Simulation summary

When CuCNS (Pbca) is measured, the volume is 16.53 Å³/atom (diffraction). We ran r²SCAN on β-CuCNS (R3m) and found that its V/N is 17.0 Å³/atom.

We ran GGA-PBEsol on Co4Rh (I4/m) and found that its V/N is 11.2 Å³/atom.

We ran GGA-PBEsol on ordered Cd0.5Hg0.5Se (P-4m2) (3:3 superlattice) and found that its V/N is 28.6 Å³/atom.

We ran GGA-PBEsol on Sn2Ni2CaSrGe4 (Aem2) (2:2 superlattice) and found that its V/N is 20.0 Å³/atom.